Calculated properties

GW (G0W0@PBEsol) predicts that a 2D sheet of tetragonal LiO$_{2}$Cl (P4$_{2}$/ncm) (3 layers) (remark: doubtful) has a theoretical E$_{g}$^dir of 6.317 eV.
HISS gives a (001)-oriented slab of AuBiO$_{2}$ (about 12 Å thick (on the ordered crystal's own axes), with Y for the outermost Bi) a theoretical E$_{g}$^dir of 3.537 eV.
DFT-HSE06 predicts that the (010) face of orthorhombic Y$_{2}$SSe$_{2}$ (Immm) (5.6 Å film) has a theoretical E$_{g}$^dir of 2.711 eV.
HSE12s predicts that the (11$\bar{2}$0) face of trigonal In$_{2}$Al$_{2}$NP$_{3}$ (P3m1) (5.8 Å film) has a theoretical E$_{g}$^dir of 1.982 eV.
DFT-r2SCAN predicts that the (100) face of tetragonal BaSrCa$_{2}$Sb$_{2}$O (I4mm) (9.6 Å film) has a theoretical E$_{g}$^dir of 0.520 eV.
DFT (LDA) predicts that rhombohedral InSnTe (R$\bar{3}$m) (remark: doubtful: the k-points may have missed a band edge, or a crossing of bands) has a theoretical E$_{g}$^dir of 0.222 eV.
HISS+SOC predicts that monoclinic Hf$_{2}$S$_{3}$Se (Pm) has a theoretical E$_{g}$^dir of 2.023 eV and a directionally averaged hole effective mass (harmonic mean) of 0.347 m_e.
HLE16 predicts that the (10-10) surface of RbTlI2 (R-3m) (4.3 Å film) has a theoretical E$_{g}$^dir of 3.062 eV.
DFT-HSE06 gives the (100) surface of BaMgY2O5 (Immm) (3.8 Å film) a theoretical E$_{g}$^dir of 3.720 eV.
DFT-r2SCAN gives monoclinic AgGaOS (P2$_{1}$/c) a theoretical E$_{g}$^dir of 1.148 eV.
LDA (VWN) gives a 2D sheet of rhombohedral Y$_{2}$CBr$_{2}$ (R$\bar{3}$m) (1 layer) a theoretical E$_{g}$^dir of 0.848 eV.
DFT (LDA) predicts that a 2D sheet of monoclinic InGa$_{5}$Se$_{5}$S (Cm) (2 layers) has a theoretical E$_{g}$^dir of 1.348 eV.
DFT-PBEsol predicts that the (010) face of monoclinic MgCd$_{3}$S$_{2}$Te$_{2}$ (Cm) (6.5 Å film) has a theoretical E$_{g}$^dir of 1.818 eV.
HISS predicts that the (100) face of tetragonal Rb$_{2}$N$_{3}$I (P4/mbm) (6.2 Å film) has a theoretical E$_{g}$^dir of 5.286 eV.
HSEsol gives a sheet of MgCd2Cl6 (C2/m) (2 layers) a theoretical E$_{g}$^dir of 5.305 eV.
PBEsol+D3 gives RbKZn2P2 (P-3m1) a theoretical E$_{g}$^dir of 0.737 eV.
HSE12s predicts that the (100) face of orthorhombic BeHgS$_{2}$ (Pna2$_{1}$) (9.6 Å film) has a theoretical E$_{g}$^dir of 2.849 eV.
HISS gives the (010) face of orthorhombic CsK$_{2}$Br$_{3}$ (Immm) (3.4 Å film) a theoretical E$_{g}$^dir of 5.702 eV.
Experimentally, bulk BaSnO3 (cubic perovskite, Pm-3m) has a smallest direct gap of 3.1 eV (single crystal, optical transmission). DFT-r2SCAN gives the (001) face of monoclinic BaSnO$_{3}$ (barium metastannate) (C2/c) (11.0 Å film) a theoretical E$_{g}$^dir of 2.478 eV.
HSE12 gives a (100)-oriented slab of Rb$_{2}$NiSb$_{2}$ (about 7 Å thick (on the ordered crystal's own axes), with As for the outermost Sb) a theoretical E$_{g}$^dir of 1.981 eV.
DFT-HSE06 gives WO2F2 (Cc) a theoretical E$_{g}$^dir of 4.485 eV.
HSE06+D3 predicts that a 2D sheet of rhombohedral CaBi$_{2}$S$_{4}$ (R$\bar{3}$m) (2 layers) has a theoretical E$_{g}$^dir of 2.057 eV.
HSEsol predicts that the (11-20) surface of CdHg2ZnS4 (P3m1) (10.1 Å film) has a theoretical E$_{g}$^dir of 1.941 eV.
DFT-HSE06 predicts that the (010) face of orthorhombic Tl$_{3}$Cd$_{2}$I$_{7}$ (Pbam) (7.4 Å film) has a theoretical E$_{g}$^dir of 3.189 eV.